First-principles data

## Nb₂SnSSe₅ (P3m1)
r2SCAN+D3(BJ) results
volume: 22.9 Å³/atom

## Hf₄CB₃ (Pm3̄m)
MS0 results
volume: 13.4 Å³/atom

## TiMoN₂ (Pmmn)
r2SCAN meta-GGA results
volume: 9.7 Å³/atom

## CsAg₂Br₃ (Immm)
GGA-PBEsol results
volume: 30.8 Å³/atom

## Cd4SSe2Te (R3m)
Stillinger-Weber (force field) results
volume: 28.4 Å³/atom

## AlNiCu2 (Pmm2)
PET-OMat-S (machine-learned potential) results
volume: 12.0 Å³/atom

## Nb₃W₂Mo (P2/m)
GGA-PBEsol results
volume: 16.4 Å³/atom

## NiAs-type PtSn (P63/mmc), -1.5% biaxial strain in the (0001) plane
HISS results
volume: 19.6 Å³/atom
observed: unstrained PtSn (P63/mmc): volume = 19.78 Å³/atom (diffraction)

## Zr2Co (I4/mcm)
HSE06 hybrid DFT results
volume: 18.3 Å³/atom
observed: volume = 18.62 Å³/atom (diffraction)

## La6As2SbBiP2 (C2/m)
r2SCAN meta-GGA results
volume: 31.3 Å³/atom

## V₄SiC₂P (P6̄m2)
PET-OMAD-S (machine-learned potential) results
volume: 10.9 Å³/atom

## Ti2SiGe (P2/m)
PET-OMAD-S (machine-learned potential) results
volume: 14.8 Å³/atom

## RhSn₂ (Fm3̄m)
OFR2 results
volume: 21.1 Å³/atom
observed: RhSn2 (I4/mcm): volume = 19.25 Å³/atom (diffraction)

## B₅P₂As₂Sb (R3m)
DFT-LDA results
volume: 13.3 Å³/atom

## CuAl (P4/mmm)
AM05 results
volume: 13.0 Å³/atom
observed: CuAl (C2/m): volume = 14.03 Å³/atom (diffraction)

## NbNi2 (Cmcm)
r2SCAN meta-GGA results
volume: 13.0 Å³/atom

## V₂Zn₅Pt (C222)
PET-OMat-S (machine-learned potential) results
volume: 14.5 Å³/atom

## Ba₂CuAl₇ (P4̄m2)
DFT-LDA results
volume: 21.7 Å³/atom

## wolframite-type InVO₄
PET-OMat-S (machine-learned potential) results
volume: 11.5 Å³/atom
observed: InVO4 (Cmcm): volume = 13.53 Å³/atom (diffraction)

## Al₄Pt₂GaGe (P6̄m2)
r2SCAN+SOC results
volume: 16.4 Å³/atom

## RuNO₂F₆ (Cmmm)
HSE06+D3(BJ) results
volume: 13.9 Å³/atom

## A15 Zr3Au (Pm-3n)
rMS-RPBEl results
volume: 20.8 Å³/atom
observed: volume = 20.64 Å³/atom (diffraction)

## LaCoPoO₆ (P312), (0001)-plane biaxial strain: +1.5%
PET-MAD-S 1.6 (machine-learned potential) results
volume: 13.8 Å³/atom

## L12 ZrPt₃ (Pm3̄m)
DFT-LDA results
volume: 15.6 Å³/atom
observed: volume = 15.88 Å³/atom (diffraction)

## GaAl₂N₃ (Immm), (010)-plane biaxial strain: +0.75%
GGA-PBEsol results
volume: 8.8 Å³/atom

## PuCl₃ (P6₃/m), (0001)-plane biaxial strain: +1.5%
SOGGA results
volume: 23.7 Å³/atom
observed: unstrained PuCl3 (P63/m): volume = 24.99 Å³/atom (diffraction)

## MoRu₃Al₂ (P4/mmm)
GGA-PBEsol results
volume: 13.6 Å³/atom

## CaMg₂Sb₂O₈ (P3̄)
AM05 results
volume: 16.3 Å³/atom

## MgCdZnTe3 (P2)
HSE06 hybrid DFT results
volume: 29.1 Å³/atom

## Ba₃Y₄O₉ (R3)
GGA-PBEsol results
volume: 16.7 Å³/atom

## chalcopyrite ZnSiP2 (I-42d), +0.5% biaxial strain in the (001) plane
MACE-MPA-0+D3(BJ) (machine-learned potential) results
volume: 19.0 Å³/atom

## InGaAlVAs₄ (Pm)
r2SCAN0 results
volume: 24.2 Å³/atom